DFT results

With SevenNet-l3i5 (machine-learned potential), we obtain for zinc-blende InP [#216] an empirical Vickers hardness estimate of 5.686 GPa, an aggregate compressional wave velocity V<sub>P</sub> of 5.002 km s⁻¹, a transverse acoustic velocity v<sub>T</sub> in polycrystalline form of 2.865 km s⁻¹ and a Debye temperature from elastic wave velocities of 318.3 K. As measured, it has a microindentation hardness of 4.3 GPa (300 K), a longitudinal speed of sound of 4.99 km/s, a transverse speed of sound of 3.103 km/s (zincblende, 300 K, one of two shear modes) and a Debye temperature of 321 K (zincblende, 0 K).

With PET-OMAD-S (machine-learned potential), we obtain for In3GaP4 [P-43m] an empirical Vickers hardness estimate of 4.856 GPa, an aggregate compressional wave velocity V<sub>P</sub> of 4.864 km s⁻¹, a transverse acoustic velocity v<sub>T</sub> in polycrystalline form of 2.630 km s⁻¹ and a Debye temperature from elastic wave velocities of 302.9 K.

Calculations on InSb-I with PW91 yield an empirical Vickers hardness estimate of 3.039 GPa, an aggregate compressional wave velocity V<sub>P</sub> of 3.442 km s⁻¹, a transverse acoustic velocity v<sub>T</sub> in polycrystalline form of 1.923 km s⁻¹ and a Debye temperature from elastic wave velocities of 192.9 K. Experiment gives it a Knoop hardness of 2.2 GPa (sphalerite, 25 g load), a longitudinal speed of sound of 3.4 km/s, a transverse speed of sound of 1.91 km/s (293 K) and a Debye temperature of 205 K (from elastic constants, ultrasonic elastic constants at low temperature).

With PET-OMAD-S (machine-learned potential), we obtain for 3C-CSi [#216] an empirical Vickers hardness estimate of 26.20 GPa, an aggregate compressional wave velocity V<sub>P</sub> of 11.75 km s⁻¹, a transverse acoustic velocity v<sub>T</sub> in polycrystalline form of 7.343 km s⁻¹ and a Debye temperature from elastic wave velocities of 1105 K. When it is measured, the microindentation hardness is 25.5 GPa (β), the longitudinal speed of sound is 11.2 km/s (cubic) and the Debye temperature is 1200 K (3C, quoted as acoustic-phonon Debye temperature, approximate). When CSi (phase not stated) is measured, the transverse speed of sound is 7220 m/s (ceramic, sintered, high density plate, ultrasound).

Calculations on zinc-blende GaN [F-43m] with PET-MAD-S 1.6 (machine-learned potential) yield an empirical Vickers hardness estimate of 16.64 GPa, an aggregate compressional wave velocity V<sub>P</sub> of 7.416 km s⁻¹, a transverse acoustic velocity v<sub>T</sub> in polycrystalline form of 4.247 km s⁻¹ and a Debye temperature from elastic wave velocities of 624.6 K. In experiments on GaN (F-43m), the Knoop hardness is 1830 kgf/mm² (zincblende). In experiments on GaN (P63mc), the transverse speed of sound is 4.444 km/s (single crystal, average of measured single-crystal elastic constants) and the Debye temperature is 600 K (298 K). In experiments on GaN (wurtzite, P63mc), the longitudinal speed of sound is 8 km/s.

With PET-MAD-S 1.6 (machine-learned potential), we obtain for cubic AsIn<sub>4</sub>P<sub>3</sub> [#215] an empirical Vickers hardness estimate of 4.258 GPa, an aggregate compressional wave velocity V<sub>P</sub> of 4.500 km s⁻¹, a transverse acoustic velocity v<sub>T</sub> in polycrystalline form of 2.391 km s⁻¹ and a Debye temperature from elastic wave velocities of 267.2 K.

Calculations on diamond-cubic Ge with LDA yield an empirical Vickers hardness estimate of 7.649 GPa, an aggregate compressional wave velocity V<sub>P</sub> of 5.048 km s⁻¹, a transverse acoustic velocity v<sub>T</sub> in polycrystalline form of 3.058 km s⁻¹ and a Debye temperature from elastic wave velocities of 357.7 K. As measured, Ge (Fd-3m) has a Knoop hardness of 780 kgf/mm², or 7.65 GPa (diamond, 300 K), a longitudinal speed of sound of 5.4 km/s, a transverse speed of sound of 3.1 km/s (293 K) and a Debye temperature of 378 K (diamond).

With GGA-PBEsol, we obtain for cubic B<sub>3</sub>InP<sub>4</sub> [#215] (remark: doubtful) an empirical Vickers hardness estimate of 10.70 GPa, an aggregate compressional wave velocity V<sub>P</sub> of 7.556 km s⁻¹, a transverse acoustic velocity v<sub>T</sub> in polycrystalline form of 4.288 km s⁻¹ and a Debye temperature from elastic wave velocities of 580.8 K.

With revPBE+D3, we obtain for cubic As<sub>4</sub>GaIn<sub>3</sub> [#215] (remark: doubtful) an empirical Vickers hardness estimate of 2.856 GPa, an aggregate compressional wave velocity V<sub>P</sub> of 3.865 km s⁻¹, a transverse acoustic velocity v<sub>T</sub> in polycrystalline form of 1.887 km s⁻¹ and a Debye temperature from elastic wave velocities of 208.1 K.

Calculations on c-Si with GFN1-xTB (tight binding) yield an empirical Vickers hardness estimate of 7.110 GPa, an aggregate compressional wave velocity V<sub>P</sub> of 8.319 km s⁻¹, a transverse acoustic velocity v<sub>T</sub> in polycrystalline form of 4.711 km s⁻¹ and a Debye temperature from elastic wave velocities of 556.8 K. Experiment gives it a Knoop hardness of 1150 kgf/mm² (diamond, 300 K), a longitudinal speed of sound of 8.929 km/s (298 K, quasi-isotropic), a transverse speed of sound of 5.84 km/s (approximate) and a Debye temperature of 650 K (diamond, 0 K).

With GFN1-xTB (tight binding), we obtain for cubic In<sub>4</sub>P<sub>3</sub>Sb [#215] an empirical Vickers hardness estimate of 2.271 GPa, an aggregate compressional wave velocity V<sub>P</sub> of 4.075 km s⁻¹, a transverse acoustic velocity v<sub>T</sub> in polycrystalline form of 1.742 km s⁻¹ and a Debye temperature from elastic wave velocities of 192.5 K.

Calculations on cubic C<sub>5</sub>Ge<sub>3</sub> [#215] with SevenNet-0 (machine-learned potential) yield an empirical Vickers hardness estimate of 18.71 GPa, an aggregate compressional wave velocity V<sub>P</sub> of 8.706 km s⁻¹, a transverse acoustic velocity v<sub>T</sub> in polycrystalline form of 4.689 km s⁻¹ and a Debye temperature from elastic wave velocities of 717.7 K.

With GFN1-xTB (tight binding), we obtain for cubic GeSn<sub>7</sub> [#215] an empirical Vickers hardness estimate of 2.501 GPa, an aggregate compressional wave velocity V<sub>P</sub> of 3.794 km s⁻¹, a transverse acoustic velocity v<sub>T</sub> in polycrystalline form of 1.698 km s⁻¹ and a Debye temperature from elastic wave velocities of 178.4 K.

With SevenNet-0+D3(BJ) (machine-learned potential), we obtain for cubic Ge<sub>5</sub>N<sub>8</sub>Si [#216] an empirical Vickers hardness estimate of 21.10 GPa, an aggregate compressional wave velocity V<sub>P</sub> of 8.540 km s⁻¹, a transverse acoustic velocity v<sub>T</sub> in polycrystalline form of 4.779 km s⁻¹ and a Debye temperature from elastic wave velocities of 741.2 K.

Calculations on cubic As<sub>3</sub>In<sub>4</sub>P [#215] with GGA-PBEsol yield an empirical Vickers hardness estimate of 4.136 GPa, an aggregate compressional wave velocity V<sub>P</sub> of 4.192 km s⁻¹, a transverse acoustic velocity v<sub>T</sub> in polycrystalline form of 2.253 km s⁻¹ and a Debye temperature from elastic wave velocities of 248.1 K.

With PBE+D3, we obtain for cubic In<sub>4</sub>N<sub>3</sub>P [#215] (remark: doubtful) an empirical Vickers hardness estimate of 5.757 GPa, an aggregate compressional wave velocity V<sub>P</sub> of 4.958 km s⁻¹, a transverse acoustic velocity v<sub>T</sub> in polycrystalline form of 2.522 km s⁻¹ and a Debye temperature from elastic wave velocities of 318.6 K.

With LDA, we obtain for cubic Si<sub>3</sub>Sn<sub>5</sub> [#215] an empirical Vickers hardness estimate of 5.712 GPa, an aggregate compressional wave velocity V<sub>P</sub> of 4.640 km s⁻¹, a transverse acoustic velocity v<sub>T</sub> in polycrystalline form of 2.720 km s⁻¹ and a Debye temperature from elastic wave velocities of 297.4 K.

Calculations on zinc-blende GaP [F-43m] with MACE-MPA-0 (machine-learned potential) yield an empirical Vickers hardness estimate of 6.224 GPa, an aggregate compressional wave velocity V<sub>P</sub> of 5.810 km s⁻¹, a transverse acoustic velocity v<sub>T</sub> in polycrystalline form of 3.209 km s⁻¹ and a Debye temperature from elastic wave velocities of 386.6 K. As measured, it has a Knoop hardness of 950 kgf/mm², or 9.32 GPa (25 g load, orientation-dependent), a longitudinal speed of sound of 6.32 km/s (298 K), a transverse speed of sound of 3.75 km/s and a Debye temperature of 444 K (from the low-temperature elastic constants, on a single crystal).

With MACE-MPA-0 (machine-learned potential), we obtain for In3GaSb4 [P-43m] an empirical Vickers hardness estimate of 2.879 GPa, an aggregate compressional wave velocity V<sub>P</sub> of 3.548 km s⁻¹, a transverse acoustic velocity v<sub>T</sub> in polycrystalline form of 1.873 km s⁻¹ and a Debye temperature from elastic wave velocities of 191.7 K.

With GGA-PBEsol, we obtain for cubic GaSb an empirical Vickers hardness estimate of 4.706 GPa, an aggregate compressional wave velocity V<sub>P</sub> of 4.092 km s⁻¹, a transverse acoustic velocity v<sub>T</sub> in polycrystalline form of 2.367 km s⁻¹ and a Debye temperature from elastic wave velocities of 255.8 K. When it is measured, the hardness is 450 kgf/mm² (zincblende), the longitudinal speed of sound is 4.3 km/s, the transverse speed of sound is 2.52 km/s and the Debye temperature is 269 K (cubic, 300 K).

With SevenNet-0 (machine-learned potential), we obtain for cubic Ge<sub>3</sub>Sn<sub>5</sub> [#215] an empirical Vickers hardness estimate of 1.747 GPa, an aggregate compressional wave velocity V<sub>P</sub> of 3.256 km s⁻¹, a transverse acoustic velocity v<sub>T</sub> in polycrystalline form of 1.477 km s⁻¹ and a Debye temperature from elastic wave velocities of 156.6 K.